gadolinium arsenide in Fm3̄m, cubic
functional: revPBE
cell volume per atom: 26.1 A^3/atom
lab value: volume = 25.08 Å³/atom (diffraction)

α-calcium silicon nitride
functional: RPBE
cell volume per atom: 12.7 A^3/atom
lab value: volume = 12.11 Å³/atom (150 K, diffraction)

Tl₂Hg₃Se₄ in C2/c, monoclinic
functional: SCAN
cell volume per atom: 29.0 A^3/atom
lab value: volume = 27.26 Å³/atom (293 K, diffraction)